DFT results

## Bi3SbV4O16 (space group P2, monoclinic), +1.6% biaxial strain in the (100) plane
r²SCAN results
V/N: 13.6 Å³/atom

## Ta-Co-Ni compound TaCoNi2 (space group Amm2, orthorhombic), +3% biaxial strain in the (001) plane
CHGNet 0.3.0 (machine-learned potential) results
V/N: 12.5 Å³/atom

## V-Pt compound VPt3 (space group Pm-3m, cubic)
r²SCAN results
V/N: 14.8 Å³/atom
expt.: volume 14.49 Å³/atom (diffraction)

## Mn-Ni compound Mn5Ni (space group Amm2, orthorhombic)
r²SCAN results
V/N: 10.4 Å³/atom

## Co-Ni-Pd compound Co2Ni3Pd3 (space group P2/m, monoclinic), -1% uniaxial strain along [010]
EAM (force field) results
V/N: 12.6 Å³/atom

## ordered Ga0.5Al0.5N (space group C2/m, monoclinic)
PET-MAD-S 1.6 (machine-learned potential) results
V/N: 8.8 Å³/atom

## wurtzite gallium phosphide (space group P63mc, hexagonal)
GGA-PBEsol results
V/N: 20.1 Å³/atom
expt.: GaP (F-43m): volume 20.24 Å³/atom (diffraction)

## C3H6N8 (space group P-1, triclinic), at 1 GPa
HSE06+D3(BJ) results
remark: doubtful: the cell isn't fully relaxed
V/N: 8.2 Å³/atom
expt.: C3H6N8 (P-1) at ambient pressure: volume 8.57 Å³/atom (150 K, diffraction)

## Fe-Co-Pd compound Fe2Co9Pd (space group P3m1, trigonal)
EAM (force field) results
V/N: 11.6 Å³/atom

## MnFeIr2Co2Ga2 (space group P-4m2, tetragonal)
r²SCAN results
V/N: 12.9 Å³/atom

## La-Cu-Ag compound La8Cu2Ag (space group C2/m, monoclinic)
GGA-PBEsol results
V/N: 28.6 Å³/atom

## Rh8Co (space group I4/mmm), at 6 GPa
PET-OMat-S (machine-learned potential) results
V/N: 13.4 Å³/atom

## Ti-Nb-Fe-Ru compound Ti6Nb3FeRu2 (space group Cmmm, orthorhombic), -3% uniaxial strain along [100]
MACE-MPA-0 (machine-learned potential) results
V/N: 15.8 Å³/atom

## La-Au compound LaAu5 (space group F-43m, cubic)
SevenNet-0 (machine-learned potential) results
V/N: 21.1 Å³/atom

## Ta-Cr-Fe-Ru compound Ta2CrFeRu2 (space group C2/m, monoclinic)
GGA-PBEsol results
V/N: 14.0 Å³/atom

## C6H9FO4 (space group P212121), at 6 GPa
r2SCAN+D3(BJ) results
V/N: 7.0 Å³/atom
expt.: C6H9FO4 (P212121) at ambient pressure: volume 8.98 Å³/atom (150 K, diffraction)

## Co-Ni-Pd compound CoNi2Pd (space group P4/mmm, tetragonal)
BEEF-vdW results
V/N: 12.3 Å³/atom

## Fe-Cu-Au compound FeCu2Au (space group R-3m, rhombohedral)
GGA-PBEsol results
V/N: 13.2 Å³/atom

## Zr2N2O (space group I4/mmm), +3% biaxial strain in the (100) plane
GGA-PBEsol results
V/N: 17.9 Å³/atom

## gallium aluminum indium nitride (Ga4AlInN6) (space group R3, rhombohedral), +2% biaxial strain in the (11-20) plane
HSE results
V/N: 12.1 Å³/atom

## Nb-W compound Nb11W (space group Immm, orthorhombic), at 20 GPa
GGA-PBEsol results
V/N: 15.8 Å³/atom

## PbSnMgTe3 (space group C2)
r²SCAN results
V/N: 31.4 Å³/atom

## Ga3AlAs3Sb (space group R3m), -1.2% biaxial strain in the (0001) plane
GFN1-xTB (tight binding) results
V/N: 24.2 Å³/atom

## LaPtAsO (space group P4/nmm, tetragonal)
r²SCAN results
V/N: 18.8 Å³/atom